Formula & Symmetry & experimental value & Theory & Remark & Result \\
\hline
Sr2Bi2O5 & Pnma & a = 14.293, b = 6.172, c = 7.651 Å (XRD, on the paper's own axes) & PBEsol & - & unit-cell edge length a 14.244 Å; cell parameter along the b axis 6.147 Å; length of lattice vector c 7.624 Å \\
Sr2AlNbO6 & Fm-3m & a = 7.779 Å (295 K, X-ray powder diffraction) & PBE & - & unit-cell edge length a 7.849 Å \\
tetragonal CuAs$_2$O$_4$ & P4$_2$/mbc, #135 & a = 8.57 Å (trippkeite, X-ray powder diffraction) & r2SCAN+D4 & - & unit-cell edge length a 8.581 Å; length of lattice vector c 5.530 Å \\
Ho-211 (BaHo$_2$CuO$_5$) & - & a = 12.182, b = 5.663, c = 7.134 Å (diffraction, on the paper's own axes) & PBE+D3 & - & unit-cell edge length a 12.108 Å; cell parameter along the b axis 5.639 Å; length of lattice vector c 7.119 Å \\
B3 BeTe & - & a = 5.626 Å (sphalerite, 298 K) & optB88-vdW & - & unit-cell edge length a 5.668 Å \\
monoclinic KCu$_3$S$_2$ & C2/m, #12 & a = 14.773, b = 3.946, c = 8.182 Å (single crystal, X-ray diffraction, on the paper's own axes) & r2SCAN & - & unit-cell edge length a 14.520 Å; cell parameter along the b axis 3.869 Å; length of lattice vector c 8.246 Å; β 113.04 degrees \\
brannerite-type MgV$_2$O$_6$ & - & a = 9.28, b = 3.501, c = 6.731 Å (powder, X-ray diffraction, on the paper's own axes) & revPBE & it relaxed far from the starting structure & unit-cell edge length a 10.401 Å; cell parameter along the b axis 3.149 Å; length of lattice vector c 10.342 Å; β 107.84 degrees \\
ZnAs & Pbca & a = 5.673, b = 7.275, c = 7.557 Å (300 K, diffraction, on the paper's own axes) & r2SCAN & - & unit-cell edge length a 5.676 Å; cell parameter along the b axis 7.240 Å; length of lattice vector c 7.563 Å \\
L12 FeNi3 & Pm-3m & a = 3.555 Å (L1_2) & MS2 & - & unit-cell edge length a 3.500 Å \\
B2 TlCl & - & a = 3.84 Å (CsCl type, 298 K) & rVV10 & - & unit-cell edge length a 3.842 Å \\
Cs & Fm-3m & - & vdW-DF3-opt2 & - & unit-cell edge length a 7.498 Å \\
orthorhombic Tl$_2$Cu$_2$SnS$_4$ & Ibam, #72 & a = 5.379, b = 11.268, c = 13.413 Å (175 K, diffraction, on the paper's own axes) & r2SCAN & - & unit-cell edge length a 5.291 Å; cell parameter along the b axis 11.519 Å; length of lattice vector c 13.620 Å \\
orthorhombic LiInS$_2$ & - & a = 6.887, b = 8.05, c = 6.474 Å (diffraction, on the paper's own axes) & vdW-DF3-opt2 & - & unit-cell edge length a 6.912 Å; cell parameter along the b axis 8.036 Å; length of lattice vector c 6.518 Å \\
tetragonal GdRh$_2$Si$_2$ & I4/mmm, #139 & a = 4.042, c = 9.986 Å (ThCr2Si2-type tetragonal, powder X-ray diffraction) & optB88-vdW & - & unit-cell edge length a 4.079 Å; length of lattice vector c 10.041 Å \\
orthorhombic ZrGeTe$_4$ & Cmc2$_1$, #36 & a = 3.979, b = 15.93, c = 10.996 Å (150 K, diffraction, on the paper's own axes) & optB88-vdW & - & unit-cell edge length a 4.031 Å; cell parameter along the b axis 16.285 Å; length of lattice vector c 11.150 Å \\
hexagonal Lu$_5$In$_3$ & P6$_3$/mcm, #193 & - & revPBE+D3 & - & unit-cell edge length a 8.783 Å; length of lattice vector c 6.251 Å \\
D022 VPt3 & I4/mmm & a = 3.839 Å (X-ray powder diffraction) & PBE+D3 & - & unit-cell edge length a 3.848 Å; length of lattice vector c 7.830 Å \\
rhombohedral CrF$_3$ & R$\bar{3}$c, #167 & a = 4.986, c = 13.214 Å (time-of-flight neutron powder diffraction) & r2SCAN+U & - & unit-cell edge length a 4.916 Å; length of lattice vector c 13.296 Å \\
C14 HfAl$_2$ & P6$_3$/mmc, #194 & a = 5.23, c = 8.651 Å (Zn2Mg type) & r2SCAN-L & - & unit-cell edge length a 5.216 Å; length of lattice vector c 8.629 Å \\
NaSc(SeO3)2 & Pnma & a = 12.807, b = 5.465, c = 8.141 Å (298 K, diffraction, on the paper's own axes) & MS2 & - & unit-cell edge length a 12.800 Å; cell parameter along the b axis 5.494 Å; length of lattice vector c 8.172 Å \\
orthorhombic Ba$_2$InSbSe$_5$ & Cmc2$_1$, #36 & a = 4.305, b = 18.968, c = 13.034 Å (153 K, diffraction, on the paper's own axes) & HSEsol & - & unit-cell edge length a 4.261 Å; cell parameter along the b axis 18.927 Å; length of lattice vector c 13.061 Å \\
tetragonal TmAu$_2$ & I4/mmm, #139 & a = 3.644, c = 8.896 Å (diffraction) & rev-vdW-DF2 & - & unit-cell edge length a 3.669 Å; length of lattice vector c 8.925 Å \\
Ni2ZrAl & Fm-3m & a = 6.12 Å & r2SCAN & - & unit-cell edge length a 6.083 Å \\
α-Sc & - & a = 3.3, c = 5.23 Å (hcp) & BLYP & - & unit-cell edge length a 3.341 Å; length of lattice vector c 5.169 Å \\
zinc blende ZnS & F$\bar{4}$3m, #216 & a = 5.41 Å (cubic, 300 K) & rev-vdW-DF2 & - & unit-cell edge length a 5.410 Å \\
HT-lithium cobalt oxide & - & a = 2.816, c = 14.08 Å (powder X-ray diffraction) & AM05 & - & unit-cell edge length a 2.818 Å; length of lattice vector c 13.854 Å \\
orthorhombic NdFeO$_3$ & - & a = 5.59, b = 7.76, c = 5.45 Å (orthorhombic perovskite, 300 K, Pnma setting, neutron powder diffraction, on the paper's own axes) & PBE+U & - & unit-cell edge length a 5.696 Å; cell parameter along the b axis 7.847 Å; length of lattice vector c 5.489 Å \\
bixbyite-type Tm$_2$S$_3$ & - & a = 12.449 Å (θ, Mn2O3 type) & revTPSS & - & unit-cell edge length a 12.499 Å \\
cubic CsPbCl3 & Pm-3m & a = 5.605 Å (diffraction) & r2SCANh & - & unit-cell edge length a 5.673 Å \\
tetragonal HoAu$_2$ & I4/mmm, #139 & a = 3.676, c = 8.934 Å (CaC2 type) & PBE0 & - & unit-cell edge length a 3.701 Å; length of lattice vector c 8.991 Å \\
HfAu3 & Pmmn & - & r2SCAN+D3 & - & unit-cell edge length a 4.796 Å; cell parameter along the b axis 6.031 Å; length of lattice vector c 4.892 Å \\
NaCl-type ThC & - & a = 5.34 Å (fcc) & r2SCAN & - & unit-cell edge length a 5.364 Å \\